DFT results

| Compound | Symmetry | Case | measured | Theory | Remark | Result |
|---|---|---|---|---|---|---|
| Zr4N3 | I4/mmm | neutral interstitial C atom (C_{i}), 35-atom supercell, N-rich conditions | - | r²SCAN | - | formation enthalpy -2.8 eV |
| Ti3MoCo2 | - | (101) film, about 9 Å thick ({310} on the underlying cubic axes), with Rh for the outermost Co | - | r²SCAN | - | average DOS within approximately ±0.2 eV of the Fermi level 0.698 states/eV per atom; spin polarization near E_F 35.05 %; largest local magnetic moment (spin contribution) 1.396 Bohr magnetons |
| Ca2CdI6 | C2/m | 2D sheet, layer number N = 1 | - | PET-MAD-S 1.6+D3(BJ) (machine-learned potential) | - | enthalpy of formation -1.7 eV per atom |
| ordered NbAs0.25P0.75 | Pc | neutral P-site vacancy (V_{P}) (site 2 of 3), 32 atoms per supercell | - | r²SCAN | - | average outward displacement of the defect's nearest neighbors 0.034 Å; maximum atomic displacement in the host lattice 0.058 Å |
| Cu2ZnSnS4 | Pmn2_1 | - | Cu2ZnSnS4 (I-4): volume 20.02 Å³/atom (293 K, diffraction) | PBEsol | - | volume 19 A^3/atom |
| CrNbCN(11-20) slab | R3m | t_film = 9.2 Å | - | HSE12s | doubtful: it includes the strain energy of another functional's geometry | γ_surf 4.0 J m⁻² |
| MgMoF6 | C2/m | sheet, 2 layers | - | HSE06+D3 | - | calculated band gap 2.3 eV |
| Ca2CdSb2(100) slab | Pnma | t_film = 10.7 Å | - | r²SCAN | - | calculated band gap 1.1 eV |
| PdNi2Sn4 | C2/m | (110) surface, 7.8 Å film | - | r2SCAN+SOC | - | electron work function 4.6 eV |
| Ga7HgP4As4 | P1 | middle dopant pair | - | r²SCAN | doubtful: the cell, or its vacuum, may be too small for this result | energy of the pair relative to the two isolated defects -0.162 eV |
| LiCa3SbO6 | R-3c | Zn replacing Ca (Zn_{Ca}), 1 of 12 replaced | - | HSE06 | - | calculated widest band gap in the vicinity of the Fermi level 5.040 eV; calculated HOMO-LUMO energy gap ΔE_HL 5.040 eV |
| CoAuIn(11-20) slab | P3m1 | t_film = 4.4 Å | - | HSEsol | doubtful: it includes the strain energy of another functional's geometry | γ_surf 0.8 J m⁻² |
| Zr3Ni4Ge2Si2 | Immm | - | - | vdW-DF-C09 | - | average DOS within approximately ±0.4 eV of the Fermi level 0.412 states/eV per atom |
| Sc6CuTeSe | P-6 | - | - | r²SCAN | - | volume 21 A^3/atom |
| ordered Cd0.2Zn0.8S0.4Te0.6 | R3m | - | - | HISS+SOC | - | calculated band gap 1.4 eV |
| CaRuCoSi2 | I-4m2 | (100) surface, 6.0 Å film | - | r²SCAN | - | electron work function 4.2 eV |
| Ta2CuPtPd12 | I4/mmm | - | - | PBEsol | - | average DOS within approximately ±0.4 eV of the Fermi level 0.728 states/eV per atom; Hill-averaged shear modulus G_H 81.19 GPa; modulus of elasticity (Hill average) 216.8 GPa; elastic modulus C11 278.1 GPa; elastic modulus C12 183.1 GPa; elastic modulus C13 191.6 GPa |
| Ga7AlN5As3 | P1 | - | - | GAM | - | average DOS within approximately ±0.4 eV of the Fermi level 0.082 states/eV per atom |
| Co2Si3 | - | (0001) film, about 9 Å thick, with Al for the outermost Si | - | HSE06 | - | average DOS within approximately ±0.2 eV of the Fermi level 0.194 states/eV per atom |
| Ba2Nb2O7(110) slab | C2/m | t_film = 6.2 Å | - | MACE-MPA-0 (machine-learned potential) | - | γ_surf 0.5 J m⁻² |
| Sc5Ag4Zn(110) slab | P4/mmm | t_film = 7.2 Å | - | r2SCAN+D3(BJ) | - | average DOS within approximately ±0.2 eV of the Fermi level 1.035 states/eV per atom |
| BaCdOS(11-20) slab | P6_3mc | t_film = 4.2 Å | - | PBEsol+D3 | doubtful: it includes the strain energy of another functional's geometry | γ_surf 0.7 J m⁻² |
| InGa5Te3Se3 | - | neutral Se on the Te site (Se_{Te}) (site 1 of 3) in a sheet, 36 atoms per supercell | - | r²SCAN | - | distance between the outermost atomic planes 5.524 Å; average outward displacement of the defect's nearest neighbors -0.037 Å; maximum atomic displacement in the host lattice 0.079 Å |
| TiO2 | Pnma | (001) surface, 9.0 Å film | TiO2 (P42/mnm): ionisation energy 7.36 eV (single crystal, (001) face, photoelectron spectroscopy) | HSEsol | - | ionisation energy 7.7 eV |
| CaTl2Br4 | C2/m | - | - | SevenNet-0 (machine-learned potential) | - | enthalpy of formation -1.5 eV per atom |
| RhPdAgIn | F-43m | - | - | r²SCAN | - | volume 16 A^3/atom |
| ZnGa2SSe3 | P1 | Li replacing Zn (Li_{Zn}), 1 of 5 replaced | - | PET-OMat-S (machine-learned potential) | - | substitution energy E_sub -0.2 eV |
| CsHSe(010) slab | P2_1/m | t_film = 11.1 Å | - | N12-SX | - | ionisation energy 4.8 eV |
| ZnRu7Si8 | Cmmm | middle dopant pair | - | r²SCAN | - | average DOS within approximately ±0.4 eV of the Fermi level 0.226 states/eV per atom; energy of the pair relative to the two isolated defects -0.134 eV |
| InGa4Te7 | Pmn2_1 | - | - | HSE06 | doubtful: the run may have ended in a false, metastable or unconverged electronic or spin state | enthalpy of formation -0.4 eV per atom |
| fluorite CaF2(311) slab | - | t_film = 6.5 Å | CaF2 (Fm-3m): ionisation energy 11.96 eV (printed as work function, counted from valence band top) | r2SCAN+D4 | - | ionisation energy 8.4 eV |
| fluorite-type PtIn2 | - | Rh replacing In (Rh_{In}), 1 of 16 replaced | - | r²SCAN | doubtful | average DOS within approximately ±0.4 eV of the Fermi level 0.339 states/eV per atom |